DFT results

rock-salt BaSe in Fm-3m was studied in MS2, where its elastic constant C33 equals 89.0 GPa, its elastic constant C44 equals 16.3 GPa and its elastic constant C66 equals 16.3 GPa. Within rev-vdW-DF2, L12 ZrRh3 in No. 221 is found to have a volume of 15.2 Å³/atom. When it is measured, the volume is 14.68 Å³/atom (diffraction). BaZnP2O7 (barium zinc diphosphate) in No. 2 was studied in r²SCAN, where its electronic permittivity equals 2.84. LiClO4 (lithium perchlorate) in No. 62 was studied in MS2, where its lattice constant a equals 8.625 Å, its lattice constant b equals 6.833 Å and its lattice constant c equals 4.848 Å. In the lab, LiClO4 (Pnma) shows a = 8.657, b = 6.913, c = 4.832 Å (diffraction, on the paper's own axes). inverse spinel CuFe2O4 in Imma was studied in r²SCAN, where its formation energy equals -1.40 eV/atom. In the lab, CuFe2O4 (phase not stated) shows a formation enthalpy of -231.35 kcal/mol (298 K). chalcostibite copper antimony disulphide was studied in GGA-PBE (remark: of the electrons alone, at long wavelengths), where its refractive index equals 3.76 and its birefringence equals 0.239. Within RPBE, K2Mo2O7 (dipotassium dimolybdate) in No. 2 (remark: it relaxed far from the starting structure) is found to have a computed band gap of 3.44 eV. Within HSE, La3LuSe6 in No. 58 (structure relaxed with r2SCAN+rVV10) is found to have a computed band gap of 1.03 eV. Experiment gives it a band gap of 1.26 eV (powder, diffuse reflectance). Hf5Sn3 in No. 193 was studied in rVV10, where its volume equals 22.4 Å³/atom. Experimentally, it has a volume of 21.79 Å³/atom (diffraction). CsCdAuS2 in Cmme (on the r2SCAN+rVV10 structure) was studied in HSE06 with spin-orbit coupling, where its computed band gap equals 2.94 eV. In experiments on CsCdAuS2 (phase not stated), the band gap is 3.0 eV. Within HSE06+D3, Ag7PbP3S12 in P21/c is found to have a volume of 20.7 Å³/atom. In the lab, it shows a volume of 21.37 Å³/atom (293 K, diffraction). calcite-type gallium orthoborate in No. 167 (geometry: r2SCAN) was studied in DD-r2SCANH with spin-orbit coupling, where its computed least direct gap equals 7.92 eV.